{"formula": "(010)-oriented Y2SSe2 surface", "sg": "Immm, #71", "case": "thickness t = 8.4 Å", "xc": "DFT (LDA)", "conduction band minimum below the vacuum level [eV]": 4.35}
{"formula": "(11-20)-oriented MgCdSSe surface", "sg": "P3m1, #156", "case": "thickness t = 6.3 Å", "xc": "DFT (r2SCAN)", "surface energy per unit area [J/m²]": 0.49}
{"formula": "chalcopyrite AgAlS2", "sg": "I-42d", "case": "Ni substituting for Ag, 1 in 8", "xc": "RS-DDH", "computed max. energy gap near E_F [eV]": 2.804, "computed gap between the highest occupied and lowest unoccupied levels [eV]": 2.804, "net spin magnetisation per cell [Bohr magnetons]": 1, "largest local magnetic moment (spin contribution) [Bohr magnetons]": 0.931, "experiment": "AgAlS2 (I-42d): band gap = 3.19 eV (the energy of the direct band-edge exciton, at 300 K, by thermoreflectance spectroscopy, on a single crystal)"}
{"formula": "BaSr3Se3Te", "sg": "Pmmm, #47", "xc": "DFT (r2SCAN)", "compression modulus [GPa]": 40}